ErBi₂O₄Cl [P4/mmm, #123] was studied in r²SCAN+rVV10 (remark: 4f moments left out), where its net magnetization equals 0.00 μ_B/atom.
Within r2SCAN, Y4NiGa12 [Im-3m] is found to have a computed VBM–CBM gap of 0.00 eV.
Re₃N [P-6m2, #187] (no spin) was studied in r2SCAN, where its compression modulus equals 417 GPa. In the lab, Re3N (hexagonal, P-6m2) shows a bulk modulus of 395 GPa (powder, experimental bulk modulus from cited work).
Within r2SCAN, CaAlSi [C2/m, #12] is found to have an enthalpy of formation of -0.41 eV per atom.